First-principles data

When Ga4TeSe2S in P3m1 (P3m1 order with 25% unlike pairs) is calculated with HSE06@PBE, the calculated band gap is 1.2 eV. We ran HSE on Mg5Cd2O7 in C2/m, monoclinic (-2% biaxial strain in the (001) plane) and found that its calculated band gap is 3.3 eV. We ran AM05 on Pb2Ge2Se3Te3 in Cm and found that its calculated band gap is 0.0 eV. When Ge2SSe in P2_1/m, monoclinic (+2.4% biaxial strain in the (001) plane) is calculated with GW (G₀W₀@PBE), the calculated band gap is 1.5 eV. Experimentally, unstrained Ge2SSe (alloy, Pnma) has a band gap of 1.28 eV (optical absorption). We ran SCAN on InAlN2 in P-6m2 and found that its calculated band gap is 1.1 eV. In the lab, Al0.5In0.5N (alloy, wurtzite, P63mc) shows an optical gap of 2.56 eV (film, sputtered on sapphire, degenerate n-type 10^20-10^21 cm-3, Burstein-Moss shifted). When MgZn2S3 in P3m1, trigonal is calculated with HSE06@PBE, the calculated band gap is 3.5 eV. When pyrite-type RuS2 is calculated with rev-vdW-DF2, the calculated band gap is 0.5 eV. In experiments on it, the band gap is 1.22 eV (single crystal, optical absorption). We ran HSE06+D3(BJ)-ATM on Zn4S3Se in Pm and found that its calculated band gap is 2.9 eV. When InAl5Sb6 in P3m1, trigonal is calculated with rev-vdW-DF2, the calculated band gap is 0.5 eV. We ran HSE06@PBE on GaAlSb2 in P3m1, trigonal and found that its calculated band gap is 0.7 eV. We ran RPBE on cinnabar-type CdTe in P3121 (-1.5% biaxial strain in the (10-10) plane) (remark: doubtful: the gap is so narrow that the bands may be crossed or inverted) and found that its calculated band gap is 0.1 eV. In the lab, unstrained CdTe (F-43m) shows a band gap of 1.45 eV (298 K). We ran GGA-PBE on Cd6SeTe5 in P-3m1, trigonal and found that its calculated band gap is 0.0 eV. When a free-standing 2D crystal of Sb2Se2Te (+0.8% biaxial strain in its plane) is calculated with LDA, the calculated band gap is 0.6 eV. When sidorenkite (Na3MnCPO7) is calculated with PBE0, the calculated band gap is 5.2 eV. When pyrochlore Ca2Ta2O7 (-0.75% biaxial strain in the (111) plane) is calculated with HSE06@PBE, the calculated band gap is 4.3 eV. We ran B3LYP on Ba2SrTi3O9 in P4/mmm, tetragonal and found that its calculated band gap is 3.6 eV.